DFT results

FeO (ferrous oxide) (I41/acd) by r²SCAN+U → atomic volume 12.1 Å³ per atom; vs experimental value: FeO (R-3m): volume 10.05 Å³/atom (10 K, diffraction)
BiMnO2F (Cm) by r²SCAN+rVV10 → net magnetic moment μ 0.00 μB/atom
FePd2ZnP (001) (P4/nmm) by r2SCAN meta-GGA → surface formation energy 1.19 J/m^2
LiCdBi (0001) (P63mc) by r²SCAN+D4 → surface formation energy 0.40 J/m^2
CuCoInO4 (Cm) by r²SCAN+U → ΔH_f -1.31 eV atom⁻¹
La4Zn5P (P2/m) by r2SCAN meta-GGA → calculated band-gap energy 0.00 eV
Te2SO3 (P1) by r²SCAN+rVV10 → ΔH_f -0.84 eV atom⁻¹
LiBa4MnW2O12 (P3m1) by r²SCAN+U → calculated smallest valence-to-conduction band separation at the same k-point 1.71 eV
hexagonal magnesium boron nitride by the RPA on formation and cohesion (on r²SCAN's orbitals) → RPA cohesive energy 4.44 eV atom⁻¹, formation energy in the random phase approximation -1.01 eV atom⁻¹
CaPd2O2(SeO4) (P-1) by r2SCAN meta-GGA → atomic volume 13.5 Å³ per atom
MnFeRu2Al2 (P4/mmm) by r2SCAN meta-GGA → bulk modulus B_0 164 GPa
Ca2CuIn (P21/m) by r2SCAN meta-GGA → atomic volume 26.6 Å³ per atom
Sc3O4 (P2/c) by r2SCAN meta-GGA → net magnetic moment μ 0.00 μB/atom
LiBaRuF6 (P21/c) by r2SCAN meta-GGA → ΔH_f -2.96 eV atom⁻¹
Fe7Al (130) (C2/m) by r2SCAN meta-GGA → surface formation energy 2.54 J/m^2
MgTi2V2N5 (C2/m) by r2SCAN meta-GGA → shear modulus μ 195 GPa, modulus of elasticity in tension 466 GPa
Li6Nb4Mn5H30 (Imm2) by PBEsol+DMFT at 600 K with a fixed double counting, paramagnetic → DMFT spectral gap in the paramagnetic state 0.0 eV, ratio of the DMFT effective mass to the band mass 1.16, Sommerfeld coefficient γ per formula unit from DMFT 26.0 mJ/(mol K²), largest equal-time local moment ⟨m_z²⟩^(1/2) from dynamical mean-field theory (DMFT) 1.71 μ_B, DMFT persistent local moment 0.21 μ_B
CuNiF8 (C2) by r2SCAN meta-GGA → atomic volume 11.1 Å³ per atom
NbCo2 (I4/mmm) by r²SCAN+D3 → atomic volume 13.3 Å³ per atom; vs experimental value: NbCo2 (Fd-3m): volume 12.95 Å³/atom (diffraction)
LiLaTc2O6 (R3) by r2SCAN meta-GGA → highest magnetic moment on any atom 1.48 μ_B, magnetization 0.00 T, magnetic energy difference ΔE = E_other − E_FM (lowest-energy other order) -290.6 meV per magnetic atom
ZrFeBi (F-43m) by DFT (PBEsol) → highest magnetic moment on any atom 1.18 μ_B, magnetization 0.20 T, magnitude of the spin polarisation of the Fermi-level density of states 99 %, magnetic energy difference ΔE = E_other − E_FM (lowest-energy other order) 31 meV per magnetic atom
Li5MgMn2N3S (010) (Pc) by r2SCAN meta-GGA → surface formation energy 1.13 J/m^2
Sr5C2Te (Cm) by r2SCAN meta-GGA → ρ 3.19 g/cm^3, E_hull (compound itself excluded from the hull) 39 meV/atom, cohesive energy 3.85 eV atom⁻¹, density of states at the Fermi level 0.28 per eV per atom
FeNi6B3 (P63mc) by DFT (PBEsol) → shear modulus μ 77 GPa, modulus of elasticity in tension 210 GPa
GaGePo (R-3m) by r²SCAN+rVV10 → ΔH_f -0.15 eV atom⁻¹
Sr3V2MoGe3 (P21/c) by r2SCAN meta-GGA → ρ 5.19 g/cm^3, E_hull (compound itself excluded from the hull) 64 meV/atom, cohesive energy 4.03 eV atom⁻¹, density of states at the Fermi level 0.44 per eV per atom
Mn2SnSiO6 (Pnma) by the learned potential PET-OMATPES, at its own relaxed structure and not DFT's → MLIP-relaxed volume 12.39 Å³ per atom, ML-potential energy of formation for structures optimised with the same potential -2.156 eV atom⁻¹, MLIP energy above competing phases (MLIP-relaxed structures) 107 meV/atom
B2CO (P-4m2) by r2SCAN meta-GGA → net magnetic moment μ 0.00 μB/atom
PaPt3 (Pm-3m) by r2SCAN meta-GGA → ρ 18.68 g/cm^3, E_hull (compound itself excluded from the hull) 172 meV/atom, cohesive energy 6.77 eV atom⁻¹, density of states at the Fermi level 0.88 per eV per atom
LaGa3O3 (P21) by r2SCAN meta-GGA → ρ 6.46 g/cm^3, E_hull (compound itself excluded from the hull) 68 meV/atom, cohesive energy 5.05 eV atom⁻¹, density of states at the Fermi level 0.09 per eV per atom
Cu2GeSb2S6 (P-42c) by HSE06 hybrid DFT → calculated band-gap energy 1.81 eV
monoclinic bismuth manganite (C2/c) by r²SCAN+U fit to orders → magnon bandwidth W from a fit to the energies of magnetic configurations 196 meV, Curie-Weiss temperature from energy mapping 598 K, mean-field Curie temperature from energy mapping 648 K, spin stiffness D (fit to magnetic orderings) 119 meV Å²; vs experimental value: BiMnO3 (phase not stated): Curie-Weiss temperature 126 K